At the r²SCAN level, MgHgSi2P4 (I-4) shows a shear modulus (Hill average) of 41.93 GPa, a Young's modulus (Hill average) of 107.7 GPa, an elastic constant C11 of 126.3 GPa, an elastic constant C12 of 60.29 GPa and an elastic constant C13 of 66.37 GPa.

According to r²SCAN, Ga₅InAs₃Sb₃ (P3m1) ((0001) in-plane biaxial strain of +0.8%) has an energy relative to the unstrained cell of 1.376 meV/atom and a mean in-plane stress, positive in tension of 1.010 GPa.

According to SevenNet-0 (machine-learned potential), Zn₂Hg₂TeS₃ (Cm) (remark: without LO-TO splitting) has a top optical phonon of 255 cm⁻¹.

According to GGA-PBEsol, AlGa₂InAs₄ (Pmm2) ((100) in-plane biaxial strain of +2.4%) has an energy relative to the unstrained cell of 11.59 meV/atom and a mean in-plane stress, positive in tension of 3.133 GPa.

According to HSE, VTaTi₂Ge₂ (P4̄m2) has an energy of formation of -0.61 eV per atom.

At the LDA level, elemental sulfur (Cmcm) (under an applied pressure of 4 GPa) shows a calculated band gap of 0.90 eV. As measured, S (orthorhombic, Fddd) at ambient pressure has a band gap of 2.6 eV.

According to GGA-PBEsol, InPt2Si2 (C2/m) has a bulk modulus of 151 GPa.

According to PBE0, zinc-blende magnesium selenide has a calculated smallest direct gap of 4.273 eV. In the lab, it shows a band gap of 4.05 eV (zinc blende, 300 K).

At the WC level, Ni₃RuLu₂ (R3̄m) ((101̄0) in-plane biaxial strain of -2.4%) shows a density of states within about 0.2 eV of the Fermi level of 0.898 states/eV per atom, an energy relative to the unstrained cell of 13.68 meV/atom and a mean in-plane stress, positive in tension of -6.932 GPa.

At the r²SCAN level, CuPd₂Ta (I4/mmm) (remark: doubtful) shows a Drude plasma energy (along c) of 2.407 eV.

According to r²SCAN, MnAu2 (I4/mmm) has a density of states within about 0.2 eV of the Fermi level of 0.319 states/eV per atom, a spin polarisation near the Fermi level of -14.46 % and a largest spin moment on one atom of 4.213 μB. As measured, it has an ordered moment of 3.6 μB (powder, for Mn, 0 K, neutron diffraction).

At the SevenNet-0+D3(BJ) (machine-learned potential) level, TaBiBa₄O₈ (Cmmm) shows a lowest optical phonon at the zone centre (negative if imaginary) of -100.9 cm⁻¹.

According to r2SCAN+rVV10, MgK₂GeSe₃S (Cm) has an energy of mixing from K2MgGeSe4 and K2MgGeS4 in the I-42m structure of 3.873 meV/atom.

According to r²SCAN, TiCo5S6 (P-31m) has a volume of 12.9 Å³ per atom.

At the HLE16 level, Li2PbGeS4 (I-42m) (+2.4% uniaxial strain along [001], other dimensions held) shows a mean electronic relative permittivity of 5.512, a long-wavelength refractive index (mean over directions) of 2.348 and a birefringence (extraordinary less ordinary index) of -0.017.

According to GGA-PBEsol, Hg3S2Se (Imm2) (remark: without LO-TO splitting) has a top optical phonon of 272 cm⁻¹.

According to r²SCAN, Cd5STe4 (Imm2) has a lowest optical phonon at the zone centre (negative if imaginary) of 29.91 cm⁻¹.

At the r²SCAN level, In4NP2As (R3m) (at 2 GPa) shows a lattice constant a of 4.015 Å, a lattice constant c of 39.72 Å, a density of 5.482 g/cm³, a mean distance to the nearest neighbour of 2.407 Å, a shortest distance from In to its first shell of neighbours of 2.161 Å and a longest distance from In to its first shell of neighbours of 2.614 Å.

According to LDA, Y2AlSi2 (C2/m) has a density of states within about 0.4 eV of the Fermi level of 0.468 states/eV per atom.

According to GGA-PBEsol, NbTiC₂ (P6̄m2) (remark: without LO-TO splitting) has a top optical phonon of 663 cm⁻¹.

At the GGA-PBEsol level, GaIn₄PAs₄ (Imm2) (remark: without LO-TO splitting) shows a top optical phonon of 311 cm⁻¹.

According to HSE, BiFe₂SbO₈ (Immm) (uniaxial [100] strain of +0.8%) has a lowest optical phonon at the zone centre (negative if imaginary) of 79.91 cm⁻¹.

According to PET-OMAD-S (machine-learned potential), Cd2Sn2AsP2Sb (C2) has a transverse speed of sound in a polycrystal of 2.069 km/s and an elastic Debye temperature of 227.5 K.

At the r²SCAN level, La₂SeSHF (P3m1) (1/1 SL) shows a mean electronic relative permittivity of 6.195, a long-wavelength refractive index (mean over directions) of 2.489 and a birefringence (extraordinary less ordinary index) of -0.005.